{"compound": "B2 AuZn", "space_group": "Pm-3m", "method": "LDA", "elastic stiffness coefficient c44 [GPa]": 59.54, "Hill-averaged Poisson ratio": 0.423, "expt.": "C44 = 54.52 GPa (single crystal, ultrasonic pulse echo)"}